Simulation summary

BaCaClP [R3m] by DFT (PBEsol) → long-wavelength index of refraction (isotropic average) 2.429
Sc3LuO6 [P3m1] by HSE06+BSE → 589 nm refractive index with excitonic contributions included 2.231
NbNi4Ga [C2/m], +2% biaxial strain in the (010) plane by r2SCAN meta-GGA → DOS within ~0.2 eV of EF 0.730 states/eV per atom, ΔE vs. the undeformed cell 4.230 meV/atom, average in-plane normal stress (+ tensile, − compressive) 2.444 GPa
Hf₂N₆TiZr₃ [P6̄2m] by HSEsol → DOS within ~0.4 eV of EF 0.225 states/eV per atom
α-cristobalite germanium(IV) oxide [P4₁2₁2] by PET-OMAD-S (machine-learned potential) → c44 43.69 GPa, highest Γ-point phonon frequency of the simulation cell 903.0 cm-1, Poisson's ratio (Voigt–Reuss–Hill average) 0.072, longitudinal sound velocity vl (polycrystalline) 3.573 km s⁻¹, polycrystalline transverse sound velocity 2.426 km s⁻¹, Debye temperature from elastic constants 320.6 K [experimental value: GeO2 (amorphous): Poisson's ratio = 0.21, Debye temperature = 309 K (low-temperature limit); GeO2 (rutile, P42/mnm): longitudinal speed of sound = 8.56 km/s (298 K), transverse speed of sound = 4.902 km/s (293 K, Hill average of single-crystal elastic constants, ultrasonic pulse)]
As₃Ga₄P [Pm], fixed Al₄PAs₃ cell by optPBE-vdW → calculated direct band gap 0.379 eV [experimental value: As3Ga4P (alloy, F-43m): band gap = 1.72 eV (film, photoluminescence)]
kesterite BeCu₂S₄Sn by DFT (PBEsol) → highest Γ-point phonon frequency of the simulation cell 519.9 cm-1
Cd₂RuTi₃ [P4/mmm] by DFT (PBEsol) → V/N 16.8 A^3/atom
ferroelectric orthorhombic hafnium(IV) oxide, applied [100]–[010] shear of +1.2% by DFT (PBEsol) (remark: without LO-TO splitting) → top zone-centre optical mode 726 cm-1 [experimental value: unstrained HfO2 (monoclinic, P21/c): highest zone-centre phonon = 774 cm⁻¹ (highest Raman-active mode, Raman spectroscopy)]
Al₂Ru₃Sn [P3̄m1], fixed Fe₃Al₂Sn cell by MACE-MPA-0 (machine-learned potential) → lowest Γ-point phonon frequency excluding acoustic modes (imaginary reported as negative) 177.1 cm-1
Al₃CuPtRu [Amm2] by r2SCAN meta-GGA → unit-cell edge length a 3.980 angstrom, b-axis length 4.021 angstrom, c-axis length 10.39 angstrom, D_calc 8.802 g cm⁻³, average distance from each atom to its closest neighbor 2.493 angstrom
CdMg₅Te₆ [Pm] by MACE-MPA-0 (machine-learned potential) → highest Γ-point phonon frequency of the simulation cell 251.1 cm-1, mixing enthalpy with respect to R3m MgTe and R3m CdTe 2.585 meV/atom
TeO3 [R-3c], at 4 GPa by r2SCAN meta-GGA → unit-cell edge length a 4.856 angstrom, c-axis length 13.04 angstrom, D_calc 6.574 g cm⁻³, average distance from each atom to its closest neighbor 1.906 angstrom, shortest Te nearest-neighbour distance 1.906 angstrom, maximum distance from Te to its first-shell neighbors 1.906 angstrom [experimental value: TeO3 (R-3c) at ambient pressure: a = 4.908, c = 13.061 Å (diffraction), density = 5.07 g/cm³]
tellurium [P3₁21], applied [0001]–[11̄00] shear of +4.5% by r2SCAN meta-GGA → calculated energy band gap 0.39 eV [experimental value: unstrained Te (hexagonal, P3121): band gap = 0.33 eV]
AlGe₂In [P4/mmm] by optB88-vdW → DOS within ~0.2 eV of EF 0.410 states/eV per atom, mean carrier speed at the Fermi energy 9.898 10⁵ m/s
HIOTh [R3̄m] by SevenNet-0+D3(BJ) (machine-learned potential) → formation energy from the elements -2.25 eV per atom
Ir₂Zr [Cmmm], fixed TiIr₂ cell by MACE-MPA-0 (machine-learned potential) (remark: without LO-TO splitting) → top zone-centre optical mode 282 cm-1
IrMnTe [F4̄3m] by DFT-LDA → total magnetic moment per atom 1.33 μB per atom
Hf₂SSe₅Sn [P3m1] by r2SCAN+D3(BJ) (remark: without LO-TO splitting) → top zone-centre optical mode 301 cm-1
AlGaGe₂Ta₈ [P422], +2.4% (001) biaxial strain by r2SCAN meta-GGA → unit-cell edge length a 6.421 angstrom, c-axis length 5.041 angstrom, D_calc 13.50 g cm⁻³, average distance from each atom to its closest neighbor 2.651 angstrom, shortest Ta nearest-neighbour distance 2.716 angstrom, maximum distance from Ta to its first-shell neighbors 3.427 angstrom
MoNb₄Ta [Cmmm] by MACE-MPA-0 (machine-learned potential) → formation energy from the elements -0.04 eV per atom
CdCl₆CsTl [P312], +1.5% (0001) biaxial strain by r2SCAN50+SOC → calculated energy band gap 6.45 eV
O₆SbScSr₂ [Fm3̄m] by vdW-DF3-opt1 → hole effective mass (harmonic mean over directions) 1.146 mₑ, VRH shear modulus G 98.74 GPa, VRH Young's modulus 244.6 GPa, c11 310.5 GPa, c12 78.83 GPa, c44 88.74 GPa
Al₂Ge₂La [I4/mmm] by DFT (PBEsol) → product of resistivity and electron mean free path along the c direction 7.279 10⁻¹⁶ Ω m²
AgKPRb [P2₁/m] by PBEsol+D3 → V/N 27.8 A^3/atom
Ba₃Cd₂Sb₄ [C2/m] by r2SCAN meta-GGA → highest Γ-point phonon frequency of the simulation cell 176.6 cm-1
O₆PbRaSe [P312] by r2SCAN meta-GGA → V/N 16.2 A^3/atom
Ca₂GaZn [Fm3̄m], fixed Ca₂AuGa cell by WC → DOS within ~0.2 eV of EF 0.544 states/eV per atom, mean carrier speed at the Fermi energy 6.886 10⁵ m/s
LiMgP [P63mc] by HSE06 hybrid DFT → calculated direct band gap 2.859 eV
GaInLi₂Te₄ [I4̄2m] by MACE-MPA-0 (machine-learned potential) → V/N 31.9 A^3/atom
CrPd₃ [Pm3̄m], fixed CrRh₃ cell by DFT (PBEsol) → lowest Γ-point phonon frequency excluding acoustic modes (imaginary reported as negative) 174.4 cm-1
Hg₃Mg₂Se₃Te₂ [R3m], -3% (0001) biaxial strain by r2SCAN meta-GGA → ΔE vs. the undeformed cell 13.63 meV/atom, average in-plane normal stress (+ tensile, − compressive) -2.405 GPa